Computed values

formula & symmetry & system & lab value & theory & remark & magnetic moment per atom [Bohr magnetons per atom] \\
\hline
face-centered cubic Ni & - & - & saturation moment per atom = 0.616 μB & DFT (r2SCAN) & - & 0.7 \\
Co$_{3}$Mo & #221 & - & - & DFT (PBEsol) & - & 0.1 \\
CrTi2ZrN4 & P2/m & - & - & DFT (PBEsol) & - & 0.2 \\
KCrF3 & I4/mcm & - & - & DFT (PBEsol) & - & 0.8 \\
CuMnSe$_{7}$V$_{2}$ & #5 & on the lattice of CuMnV2S7 & - & vdW-DF-C09 & - & 0.3 \\
MnNi2Ge & Fm-3m & on the lattice of MnNi2Sb & - & DFT (PBE) & - & 1.1 \\
ClMgPV & #123 & - & - & revPBE & - & 0.0 \\
CdMnSeTe & R3m & spins ferromagnetic & - & DFT (PBE) & - & 1.2 \\
Mo$_{3}$S$_{8}$V & #187 & -4.5% biaxial strain in the (0001) plane, other dimensions held & - & PBE+D3(BJ) & - & 0.0 \\
NbNi$_{9}$Zn$_{2}$ & #123 & - & - & WC & - & 0.1 \\
Al$_{3}$As$_{3}$Mn$_{6}$Ti & #187 & - & - & TPSS & - & 0.9 \\
Hf$_{2}$NbO$_{8}$V & #35 & - & - & DFT (r2SCAN) & - & 0.2 \\
Al2RuFeO6 & C2/m & - & - & DFT (PBEsol) & - & 0.2 \\
HfMn$_{6}$Sn$_{6}$ & #191 & - & - & DFT (PBE) & - & 1.0 \\
CrPb & P63/mmc & - & - & DFT (PBE) & not the ground state & 1.7 \\
LaMnZn$_{2}$ & #123 & -3% uniaxial strain along [100], other dimensions held & - & DFT (PBE) & - & 0.8 \\
hexagonal close-packed Tm & - & -3% uniaxial strain along [11-20], other dimensions held & unstrained Tm (P63/mmc): saturation moment per atom = 7.14 μB (extrapolated to 0 K) & DFT (PBE) & - & 1.1 \\
Co$_{6}$FeMn & #123 & -1.6% uniaxial strain along [110] & - & DFT (LDA) & - & 0.5 \\
rutile F$_{2}$Ni & - & +1.6% biaxial strain in the (001) plane & - & PBEsol+U & - & 0.0 \\
NbO$_{8}$TaTiV & #8 & - & - & DFT (PBE) & - & 0.2 \\
Co3Pd3In2Sb2 & Pmm2 & - & - & DFT (PBEsol) & - & 0.2 \\
double perovskite Ba$_{2}$CaIrO$_{6}$ & - & - & - & PW91 & not the ground state & 0.3 \\
O$_{3}$TiV & #161 & - & - & DFT (LDA) & not the ground state & 0.2 \\
calcite-type manganous carbonate & - & uniaxially strained by +1% along [11$\bar{2}$0], zero transverse strain & - & DFT (PBEsol) & - & 0.0 \\
AgTi$_{2}$Zn & #123 & - & - & vdW-DF & - & 0.2 \\
CoMnNi & #156 & -3% biaxial strain in the (0001) plane & - & DFT (LDA) & doubtful & 0.0 \\
MnSiN2 & Pna21 & - & - & RPBE & - & 0.0 \\
Ag$_{2}$CoCu & #40 & +2% uniaxial strain along [010] & - & DFT (PBE) & - & 0.4 \\
CrO$_{4}$Ta & #65 & -3% biaxial strain in the (001) plane, other dimensions held & - & DFT (r2SCAN) & - & 0.5 \\
Fe$_{3}$Ni$_{5}$ & #25 & - & - & DFT (PBE) & - & 1.4 \\
FeLa$_{2}$MnO$_{6}$ & #148 & - & - & PBE+U & not the ground state & 0.1 \\
Mn & Im-3m & at 6 GPa & - & DFT (r2SCAN) & doubtful & 1.2 \\